Calculated properties

Crystal  Space group  Method  Remark  ΔE_f [eV/atom]  measured
olivine-type Al2BeO4  -  SCAN  -  -3.3  formation enthalpy = -2301 kJ/mol (298 K, Kubaschewski's thermochemical tables)
PtHg  P4/mmm  vdW-DF3-opt2  -  0.0  -
CsCeCdSe3  Cmcm  r2SCAN+D4  -  -1.6  -
Rh2Si  Pnma, orthorhombic  BLYP  -  -0.6  -
CsInTe2  C2/c  PBE+D3  it relaxed far from the starting structure  -0.7  -
Cs2In2Te6O16  P-1, triclinic  HSE06, corrected for spin-orbit coupling  -  -1.2  -
WAg2O4  Pnn2, orthorhombic  r²SCAN  -  -1.4  WAg2O4 (phase not stated): formation enthalpy = -965.71 kJ/mol
TlAsS2  P21/c  PBE+D3  D3 may have made this false  -0.3  -